DFT results

Crystal; Space group; Case; experiment; Functional; Remark; Result
barium orthostannate (Ba2SnO4); I4/mmm, #139; -; -; PBE; -; calculated smallest direct gap 2.731 eV
BiMn2O6Sc; R3, #146; -1.6% biaxial strain in the (0001) plane; -; PBE; -; mean in-plane stress σ∥ (positive = tensile) -4.654 GPa
cubic BTO; Pm-3m, #221; -3.6% uniaxial strain along [111]; -; rigid-ion Morse (force field); -; "total energy per atom referenced to zero strain 16.72 meV atom⁻¹; σ (uniaxial, tension positive) -11.68 GPa"
MnRbSb; P4/nmm, #129; -; -; PET-OMat-S (machine-learned potential); -; B0 17 GPa
boron nitride (BN); P-6m2, #187; at 4 GPa; "BN (cubic (borazon), F-43m) at ambient pressure: density = 3.45 g/cm³ (single crystal); BN (α-BN, graphite type, P-6m2) at ambient pressure: a = 2.504, c = 6.674 Å"; rVV10; -; "unit-cell parameter a 2.507 Å; cell length c 6.165 Å; theoretical density 2.456 g/cm3; average nearest-neighbor distance 1.448 Å; smallest first-neighbour distance of boron 1.448 Å; longest B–neighbour distance in the first coordination sphere 1.448 Å"
Hf3TiO8; Immm; +2.25% biaxial strain in the (001) plane, other dimensions held; -; PBE; -; hole effective mass mh* harmonically averaged over directions 2.011 m_e
Fe2OS; P-6m2, #187; at 10 GPa; -; AM05; doubtful; Fermi velocity averaged over the Fermi surface 2.053 10⁵ m/s
RuCo2TiSi4; R-3m; -; -; SevenNet-0 (machine-learned potential); -; "G_Hill 50.93 GPa; aggregate Young's modulus Y (VRH) 139.7 GPa; stiffness matrix element C11 299.9 GPa; stiffness matrix element C12 157.3 GPa; stiffness matrix element C13 141.8 GPa; stiffness matrix element C33 194.6 GPa"
PtSe4Zr; P2/c, #13; -0.5% biaxial strain in the (100) plane; -; HSE06@PBE; -; calculated smallest direct gap 0.901 eV
FeNi; Pm-3m, #221; at 2.5 GPa; Fe0.5Ni0.5 (alloy, Fm-3m) at ambient pressure: saturation moment per atom = 1.65 μB (magnetisation); LDA; -; total magnetic moment per atom 1.7 μ_B/atom
barium iron tantalate (Ba2FeTaO6); Fm-3m, #225; -; -; PBEsol; -; total magnetic moment per atom 0.5 μ_B/atom
AlN3ScY; Imm2, #44; -; -; PET-OMAD-S (machine-learned potential); -; cell volume per atom 11 Å³/atom
As2GeOSi; Cc, #9; -3.6% biaxial strain in the (100) plane; -; PET-MAD-S 1.6 (machine-learned potential); -; "total energy per atom referenced to zero strain 10.11 meV atom⁻¹; mean in-plane stress σ∥ (positive = tensile) -2.376 GPa"
Hg2MgSTe2; Imm2, #44; +2% uniaxial strain along [100]; -; LDA; -; "total energy per atom referenced to zero strain 1.560 meV atom⁻¹; σ (uniaxial, tension positive) 0.893 GPa"
HfO6Sr2Zr; P4/mmm, #123; at 20 GPa; -; PBEsol; doubtful; hole effective mass mh* harmonically averaged over directions 1.148 m_e
Al2LaO6Sc; P4/mmm, #123; -; -; RPBE; -; calculated VBM–CBM gap 1.9 eV